{"formula": "TiNbRu4Al2 (11-20)", "sg": "R-3m, #166", "case": "8.6 Å film", "xc": "r²SCAN", "remark": "doubtful: it includes the strain energy of another functional's geometry", "surface energy [J/m²]": 2.65}
{"formula": "Cd2P3I (001)", "sg": "C2/c, #15", "case": "3.7 Å film", "xc": "r²SCAN", "electron affinity [eV]": 3.47}
{"formula": "ordered Mg0.2Cd0.2Zn0.6S", "sg": "R3m, #160", "xc": "LDA", "theoretical band gap [eV]": 1.59}
{"formula": "RuIr2NiAl4", "sg": "R-3m", "xc": "GGA-PBEsol", "remark": "doubtful", "density of states within about 0.4 eV of the Fermi level [states/eV per atom]": 0.377}
{"formula": "CaCu5-type LaCu5", "sg": "P6/mmm", "case": "Au substituting for Cu (8-fold site), 6.67% Au", "xc": "GGA-PBE", "density of states within about 0.4 eV of the Fermi level [states/eV per atom]": 0.594}
{"formula": "ordered ZrS0.5Se0.75Te0.75", "sg": "P3m1, #156", "xc": "rVV10", "theoretical gap between filled and empty levels [eV]": 0.000}
{"formula": "MgCuAl2 (001)", "sg": "Cmcm, #63", "case": "3.5 Å film", "xc": "r²SCAN", "density of states within about 0.2 eV of the Fermi level [states/eV per atom]": 0.704}
{"formula": "Ni6Cu2AgIn3", "sg": "P-6m2", "xc": "GGA-PBEsol", "density of states within about 0.4 eV of the Fermi level [states/eV per atom]": 0.735, "energy of mixing from Ni2AgIn and Ni2CuIn in the P-6m2 structure [meV/atom]": 8.158}
{"formula": "ordered GaTe0.5S0.5", "case": "free-standing 2D crystal", "xc": "LDA", "remark": "doubtful", "electron affinity [eV]": 4.53}
{"formula": "OsSbS", "sg": "P2_1/c, #14", "xc": "GGA-PBEsol", "lattice constant a [Å]": 6.212, "lattice constant b [Å]": 6.133, "lattice constant c [Å]": 6.219, "density [g/cm³]": 10.38, "mean distance to the nearest neighbour [Å]": 2.420, "β of the conventional cell [°]": 111.6, "experimental value": "density = 10.35 g/cm³ (arsenopyrite type, 298 K, X-ray density)"}
{"formula": "RhPtAl2", "sg": "P4/mmm", "case": "(110) surface, 11.0 Å film", "xc": "r²SCAN", "work function [eV]": 4.88}
{"formula": "tantalum diselenide", "case": "neutral missing selenium atom in a sheet, 36-atom cell, Se-rich", "xc": "r²SCAN", "remark": "doubtful: it includes the strain energy of another functional's geometry", "formation energy [eV]": 1.51}
{"formula": "Ni3Ga2Sb2", "sg": "C2/m, #12", "xc": "MACE-MPA-0 (machine-learned potential)", "remark": "without LO-TO splitting", "highest zone-center phonon [cm⁻¹]": 214}
{"formula": "Fe2RuPb (110)", "sg": "Fm-3m, #225", "case": "4.3 Å film", "xc": "GGA-PBE", "remark": "doubtful: it includes the strain energy of another functional's geometry", "surface energy [J/m²]": 0.52}
{"formula": "Ba2LaCu2TaO8", "sg": "P4/mmm", "case": "neutral Ba vacancy, 28-atom cell", "xc": "GGA-PBEsol", "density of states within about 0.4 eV of the Fermi level [states/eV per atom]": 0.382}
{"formula": "indium antimonide", "xc": "GGA-PBEsol", "lattice constant a [Å]": 6.513, "density [g/cm³]": 5.689, "mean distance to the nearest neighbour [Å]": 2.820, "shortest distance between two atoms [Å]": 2.820, "experimental value": "a = 6.479 Å (sphalerite, 298 K), density = 5780 kg/m³ (zincblende, 298 K)"}
{"formula": "rubidium bromide (110)", "sg": "Pm-3m, #221", "case": "11.2 Å film", "xc": "LDA", "electron affinity [eV]": 1.75}
{"formula": "ordered LaMg0.25Zn0.75", "sg": "Im-3m, #229", "xc": "PET-MAD-S 1.6 (machine-learned potential)", "bulk modulus [GPa]": 39}
{"formula": "SnPbSe2", "sg": "P4/mmm, #123", "xc": "GGA-PBEsol", "remark": "doubtful: it includes the strain energy of another functional's geometry", "energy of mixing from PbSe and SnSe in the Fm-3m structure [meV/atom]": 7.622}
{"formula": "potassium iodide", "case": "thin (001)-oriented layer, about 11 Å thick", "xc": "GGA-PBEsol", "ionization energy [eV]": 5.74}
{"formula": "GaAlO3 (10-11)", "sg": "R-3, #148", "case": "12.2 Å film", "xc": "GGA-PBE", "theoretical smallest direct gap [eV]": 2.515, "experimental value": "GaAlO3 (alloy, R-3c): band gap = 6.45 eV (film, XPS energy-loss onset)"}
{"formula": "FeCoPtNi", "sg": "Cm, #8", "xc": "GGA-PBE", "magnetic moment [μB per atom]": 1.33, "experimental value": "Fe0.25Co0.25Ni0.25Pt0.25 (alloy, Fm-3m): saturation moment per atom = 1.456 μB (50 K, isothermal magnetization curve)"}
{"formula": "HfZrS4", "sg": "P2/m", "xc": "r2SCAN+rVV10", "theoretical widest gap near the Fermi level [eV]": 1.196, "theoretical gap between filled and empty levels [eV]": 1.196}
{"formula": "PtNiF4", "sg": "Cmmm", "case": "Cu substituting for Ni, 1 in 4", "xc": "LDA", "remark": "doubtful: the moment doesn't fit the electron count, so bands are partly filled on this k-mesh", "net spin moment of the cell [μB]": 0.849, "largest spin moment on one atom [μB]": 1.335}
{"formula": "titanium nitride (001)", "case": "12.6 Å film", "xc": "GGA-PBEsol", "density of states within about 0.2 eV of the Fermi level [states/eV per atom]": 0.350}
{"formula": "ditungsten carbide", "sg": "Pbcn, #60", "case": "neutral interstitial carbon, 24-atom cell", "xc": "GGA-PBEsol", "density of states within about 0.4 eV of the Fermi level [states/eV per atom]": 0.489}
{"formula": "CdAs (001)", "sg": "Pbca, #61", "case": "12.3 Å film", "xc": "LDA", "ionization energy [eV]": 4.68}
{"formula": "BiSbSTe2", "sg": "R3m, #160", "case": "free-standing 2D crystal, 1 layer", "xc": "PBE+D3(BJ)", "remark": "doubtful", "electron affinity [eV]": 3.95}
{"formula": "Al3P2As (100)", "sg": "Pmn2_1, #31", "case": "7.9 Å film", "xc": "r2SCAN+D3(BJ)", "electron affinity [eV]": 4.26}
{"formula": "Ba2ZrTaO6", "sg": "Cmmm", "case": "Sr substituting for Ba, 1 in 6", "xc": "vdW-DF-C09", "density of states within about 0.4 eV of the Fermi level [states/eV per atom]": 0.188}
{"formula": "Cu5Al3", "sg": "C2/m", "xc": "GGA-PBEsol", "lattice constant a [Å]": 10.91, "lattice constant b [Å]": 2.775, "lattice constant c [Å]": 8.647}
{"formula": "B3 titanium carbide (110)", "case": "8.3 Å film", "xc": "SevenNet-l3i5 (machine-learned potential)", "surface energy [J/m²]": 1.77, "experimental value": "TiC (Fm-3m): mean surface energy = 1.19 J/m² (face)"}